- InTe [R3m], two-dimensional crystal, 3 layers: LDA theoretical direct band gap 0.657 eV [measured: InTe (P63/mmc): band gap 1.8 eV (film, 2 layers, scanning tunnelling spectroscopy)]
- alpha-quartz SiO2 [P3121], (10-10) surface, 10.0 Å film: HSE06+D3(BJ) theoretical direct band gap 5.623 eV [measured: bulk SiO2 (P42/mnm): optical gap 8.75 eV (single crystal, 290 K, optical absorption threshold)]
- AlGaN₂, (112̄0) slab, about 8 Å thick: HSE06@PBE theoretical direct band gap 3.427 eV
- SnPtS2Se2 [P2/m]: HSE06@PBE theoretical direct band gap 1.670 eV